## CO2 (Pa-3)
LDA results
VRH shear modulus G: 7.28 GPa
VRH Young's modulus: 19.39 GPa
energy per atom referenced to the Cmce structure: -9.94 meV atom⁻¹
ν_VRH: 0.332
experiment: Young's modulus = 13.12 GPa (solid, 80 K), Poisson's ratio = 0.26 (80 K)

## orthorhombic Mn2CoPt2Pd3 (Amm2, No. 38), at a pressure of 10 GPa
PBEsol results
magnetic moment per atom: 1.2 μ_B/atom

## triclinic Mn5FePt2Ni8 (P-1, No. 2), ε_biax = -3% in the (001) plane
PBEsol results
remark: doubtful
electronic DOS in a window of about ±0.4 eV centered on the Fermi energy: 1.178 states/eV per atom
spin polarisation in the vicinity of the Fermi level: 10.74 %
maximum local spin moment: 2.775 Bohr magnetons
strain energy: -16.32 meV atom⁻¹
avg. in-plane stress (+ = tension): -10.06 GPa

## monoclinic SrPb2SnTe3S (Pm, No. 6), +2% uniaxial strain parallel to [100]
LAK results
calculated smallest valence-to-conduction band gap at the same k-point: 1.156 eV

## cubic ordered KTa0.75Nb0.25O3 (Im-3m, No. 229)
MACE-MPA-0 (machine-learned potential) results
enthalpy of formation: -2.8 eV atom⁻¹

## monoclinic Ag4SeF2 (P2_1/m, No. 11)
r2SCAN results
enthalpy of formation: -0.7 eV atom⁻¹

## TaTi3Co12 (Immm), at 4.5 GPa
r2SCAN results
remark: doubtful
unit-cell parameter a: 4.957 Å
cell parameter along the b axis: 7.595 Å
cell length c: 9.920 Å
theoretical density: 9.176 g/cc
average nearest-neighbour interatomic distance: 2.465 Å
minimum distance from Ti to its nearest neighbors: 2.458 Å

## orthorhombic zinc tin nitride (Pna2_1, No. 33), constrained to the ZnGeN2 lattice
GLLB-SC results
conduction-band effective mass: 0.13 m_0

## tetragonal LaMnNP (P4/nmm, No. 129), ε_biax = +1.5% in the (001) plane
LDA results
magnetic moment per atom: 0.1 μ_B/atom

## tetragonal Zr6In2N (P4/mmm, No. 123), -0.5% uniaxial strain parallel to [110]
r2SCAN results
V/N: 20 Å³ per atom

## monoclinic Mn2Fe3Co2Pt (C2/m, No. 12)
vdW-DF2 results
electronic DOS in a window of about ±0.2 eV centered on the Fermi energy: 0.830 states/eV per atom
spin polarisation in the vicinity of the Fermi level: 5.85 %
maximum local spin moment: 2.899 Bohr magnetons

## orthorhombic LaFeSe3 (Pnma, No. 62)
PBEsol results
theoretical density: 6.714 g/cc
average nearest-neighbour interatomic distance: 2.576 Å
unit-cell parameter a: 7.277 Å
cell parameter along the b axis: 9.580 Å
cell length c: 6.126 Å
⟨dNN⟩ (Se site, 2-fold coordination): 2.484 Å

## tetragonal SrLaVO4 (I4mm, No. 107)
HISS results
remark: doubtful: the cells may be in different spin or electronic states, so their differences needn't come from the stated change
calculated band gap Eg: 2.3 eV

## cubic TaMo2 (Fd-3m, No. 227), constrained to the TaV2 lattice
HSE06 results
calculated band gap Eg: 0.0 eV

## monoclinic C2H6N4Se2 (P2_1/c, No. 14), at a pressure of 1.5 GPa
LDA results
calculated smallest valence-to-conduction band gap at the same k-point: 1.202 eV

## trigonal In5AlP4Sb2 (P3m1, No. 156)
SevenNet-l3i5 (machine-learned potential) results
bulk modulus B0: 50 GPa

## tetragonal Au3AgIn3Sb2 (I-4m2, No. 119), ε_biax = -3% in the (110) plane
LDA results
calculated band gap Eg: 0.0 eV

## VZnGa2 (I-4m2), +2.4% uniaxial strain along [001], other dimensions held
r2SCAN results
calculated band gap Eg: 0.0 eV

## trigonal SrRh2O6 (P-31m, No. 162)
HSE06 results
remark: doubtful; without LO-TO splitting
maximum zone-center phonon frequency (no LO-TO splitting): 872 cm⁻¹

## rhombohedral ordered Ga0.6In0.2Al0.2N (R3m, No. 160)
PET-OMat-S (machine-learned potential) results
enthalpy of formation: -0.2 eV atom⁻¹

## monoclinic C2As2F12N2Te4 (P2_1/c, No. 14), at a pressure of 2 GPa
HISS results
calculated band gap Eg: 2.1 eV

## triclinic CH2N4 (P1, No. 1)
rev-vdW-DF2 results
V/N: 10 Å³ per atom

## orthorhombic TlNbF8 (Amm2, No. 38)
PBEsol results
strong-absorption onset (α = 10 μm⁻¹): 3.961 eV
optical reflectance for 589 nm light: 10.05 %
n at 589 nm: 1.929
extinction coefficient k at 589 nm: 0.005
n at 193 nm: 1.752

## trigonal BaIrRhO6 (P-31m, No. 162)
PBEsol results
average nearest-neighbour interatomic distance: 2.020 Å
unit-cell parameter a: 5.281 Å
cell length c: 10.94 Å
⟨dNN⟩ (Ba site, 6-fold coordination): 2.663 Å